Simulation summary

HfN₃NbZr in P3m1, +1.5% biaxial strain in the (0001) plane | PET-OMat-S (machine-learned potential) | energy relative to the unstrained structure 5.741 meV atom⁻¹ | average in-plane normal stress (+ tensile, − compressive) 5.354 GPa
Ga2NAs in Cm | DFT (PBEsol) | near-Fermi-level density of states (DOS, window half-width ≈ 0.4 eV) 0.065 states/eV per atom
CoPt2Cu in R-3m | PET-OMat-S (machine-learned potential) | cell volume per atom 13.8 A^3/atom
GeNi₂Pd₂Si₃ in Pm, -1.5% uniaxial strain along [001] | DFT (PBE) | near-Fermi-level density of states (DOS, window half-width ≈ 0.2 eV) 0.321 states/eV per atom | energy relative to the unstrained structure 1.013 meV atom⁻¹ | uniaxial stress (tension positive) -1.644 GPa
GeNiPtSi in P2₁/m, +2% uniaxial strain along [100] | DFT (PBE) | longest Ge–X distance (X = first-shell neighbor) 2.631 Å | mean transverse strain ε_trans -0.741 %
Pb3CGe2 in Cm | DFT (PBEsol) | volumetric mass density 8.088 g/cm³ | mean nearest-neighbour distance 2.473 Å | lattice parameter a 18.52 Å | length of lattice vector b 4.169 Å | c lattice constant 8.539 Å | interaxial angle β in the conventional cell 104.0 deg
AlOCl in Pmmn, +1% uniaxial strain along [100] | PBE+D3(BJ) | lattice parameter a 3.181 Å | length of lattice vector b 3.623 Å | c lattice constant 7.812 Å | volumetric mass density 2.893 g/cm³ | mean nearest-neighbour distance 2.012 Å | smallest first-neighbour distance of oxygen 1.865 Å [experimental value: AlOCl (Pmmn): a = 3.61, b = 3.62, c = 7.67 Å (diffraction, on the paper's own axes); unstrained AlOCl (Pmmn): density 2.6 g/cm³ (powder, X-ray density, X-ray diffraction)]
O₅SbTa in I4mm | DFT (PBE) | electron effective mass m* 0.98 m₀